- Ca₄Ti₄O₁₁ (P1, no. 1): r2SCAN+rVV10 cell volume per atom 11.8 A^3/atom
- Y₃Ni₃Si (Cmcm, no. 63): r2SCAN cell volume per atom 18.5 A^3/atom
- SrLaNiO₄ (I4mm, no. 107): r2SCAN cell volume per atom 12.9 A^3/atom
- KGaTe₂ (Fdd2, no. 43): r2SCAN+rVV10 cell volume per atom 35.5 A^3/atom
- Sn₈(SCN)₇(SeCN)F₈ (Cm, no. 8): r2SCAN+rVV10 cell volume per atom 19.6 A^3/atom
- ScSe₂S (Cmcm, no. 63): r2SCAN+rVV10 cell volume per atom 20.1 A^3/atom
- Ag3VO4 (I-42m): HSE06 cell volume per atom 15.6 A^3/atom [experiment: Ag3VO4 (C2/c): volume 14.55 Å³/atom (153 K, diffraction)]
- MnCuZn₆ (P4/mmm, no. 123): r2SCAN cell volume per atom 13.5 A^3/atom